Computed values

SnH3Cl (Cmc21, orthorhombic) by rVV10 -> theoretical direct gap Eg,dir 3.991 eV
CdBi2O6 (C2/m) by r²SCAN -> ⟨d⟩ from the Cd site to its 4 NNs 2.320 Å
Ru3CoAl4 (I4/mmm, tetragonal), (110) plane strained biaxially by +1% by LDA -> atomic volume 12.7 A^3/atom
Bi2Ge3O9 (P63/m, hexagonal) by rev-vdW-DF2 -> electron effective mass m* 0.94 m₀
CdSnBi2 (Pmmn) by optB88-vdW (remark: doubtful: it includes the strain energy of another functional's geometry) -> heat of formation 0.07 eV/atom
Ti5Ga (Cmmm), on the lattice of Ti5Sn by PBEsol+DMFT -> largest local d moment surviving at long times in the paramagnet 0.348 μ_B, largest equal-time local magnetic moment of any d shell 1.689 μ_B, effective mass enhancement 1.282
Sr2CaRuO6 (I4/m, tetragonal), (001) plane strained biaxially by -2.4% by r²SCAN -> density of states within about 0.2 eV of the Fermi energy 0.243 states/eV per atom, spin polarisation in the vicinity of the Fermi level 99.99 %, largest atomic spin magnetic moment 1.178 μ_B, strain energy 10.53 meV per atom, half-trace of the in-plane stress tensor (compression negative) -5.587 GPa
Si2H4O2SSe (Pc, monoclinic) by HSE06+D3 -> electron effective mass m* 1.20 m₀
Pt2SeO (P4/mmm, tetragonal) by GGA-PBEsol -> atomic volume 15.0 A^3/atom
AgCNSe (Pnnm, orthorhombic), (010) plane strained biaxially by +2.4% by HSE12 -> theoretical bandgap 3.44 eV
MgZnS2 (Pmc21), -3.6% uniaxial strain along [010], other dimensions held by PBEsol+D3(BJ) -> electron effective mass m* 0.21 m₀
Ba2Al2O5 (P4/mmm, tetragonal) by TM -> heat of formation -2.90 eV/atom
C24H56BiI9N4 (P-1, triclinic), +3% [010] uniaxial strain, lateral dimensions fixed by HISS -> electron effective mass m* 5.32 m₀
NiCoSn4 (I422, tetragonal) by PBEsol+SOC -> density of states within about 0.2 eV of the Fermi energy 0.454 states/eV per atom
NpB6 (P4/mmm, tetragonal) by HLE17 -> largest atomic spin magnetic moment 4.360 μ_B
MgCd3TeSe3 (R3m, rhombohedral) by LDA -> theoretical direct gap Eg,dir 0.821 eV
ScSeCl (Pmmn, orthorhombic) by rev-vdW-DF2 -> compression modulus 31 GPa
IrRh5Al8 (P2/m, monoclinic), (001) plane strained biaxially by +0.75% by r²SCAN -> density of states within about 0.4 eV of the Fermi energy 0.409 states/eV per atom, strain energy 1.519 meV per atom, half-trace of the in-plane stress tensor (compression negative) 2.237 GPa
Cu2Ni3Sn2 (Cm, monoclinic) by r²SCAN -> density of states within about 0.2 eV of the Fermi energy 0.614 states/eV per atom
W2MoSiC4 (P3m1, trigonal), P3m1 site ordering, fraction of unlike pairs = 10% by LDA (remark: doubtful: it includes the strain energy of another functional's geometry) -> heat of formation 0.36 eV/atom
ZnIr2Ge (Fm-3m, cubic) by WC (remark: doubtful) -> average band velocity magnitude at EF 3.488 10⁵ m/s
Mg3WNi12 (P4/mmm, tetragonal) by GGA-PBEsol -> magnetization M 0.16 Bohr magnetons per atom
MgNiGe2 (Cmcm, orthorhombic) by r²SCAN+rVV10 -> density of states within about 0.2 eV of the Fermi energy 0.299 states/eV per atom
ZnAl2O4 (P-42m, tetragonal) by GGA-PBEsol -> Hill shear modulus 51.63 GPa, Young's modulus (Voigt–Reuss–Hill average) 135.3 GPa, second-order elastic constant C11 163.8 GPa, second-order elastic constant C12 118.9 GPa, second-order elastic constant C13 91.22 GPa; vs measured: ZnAl2O4 (Fd-3m): Young's modulus = 230 GPa (ceramic); ZnAl2O4 (gahnite, Fd-3m): shear modulus = 95.1 GPa (Voigt-Reuss-Hill average, Brillouin scattering)
α-GeS, shear strain of +5.4% between the [100] and [010] directions by optB88-vdW -> directionally averaged hole effective mass (harmonic mean) 1.029 m₀; vs measured: unstrained GeS (orthorhombic layered, Pnma): hole mass = 1.59 m_e (along b, 77 K, ARPES)
half-Heusler NdNiBi by r²SCAN -> density of states within about 0.2 eV of the Fermi energy 2.525 states/eV per atom, average band velocity magnitude at EF 0.740 10⁵ m/s, spin polarisation in the vicinity of the Fermi level 87.19 %, largest atomic spin magnetic moment 3.250 μ_B
Sr2TaPt4Si3 (P-4m2, tetragonal) by HSE -> theoretical bandgap 0.00 eV
Na5AgAs2S8 (Pm, monoclinic) by GGA-PBEsol -> atomic volume 25.4 A^3/atom
CoPt2 (I4/mmm, tetragonal), (001) plane strained biaxially by +1% by MEAM (force field) -> atomic volume 14.1 A^3/atom
Nb4VRh5 (P4/mmm), +0.75% biaxial strain in the (001) plane by GGA-PBEsol -> theoretical bandgap 0.00 eV
TiCo (Pnma, orthorhombic) by HISS (remark: doubtful: it relaxed to a cell whose proportions differ from the given one's by over 8%) -> atomic volume 12.7 A^3/atom
CsICl6 (R-3) by MS1 -> atomic volume 34.0 A^3/atom